Benchmark for C6H8N4O6S2 (C2/c)

Volume. Calculations give 9.69 Å³/atom with r²SCAN+rVV10. In the lab it is 10.16 Å³/atom (293 K, diffraction).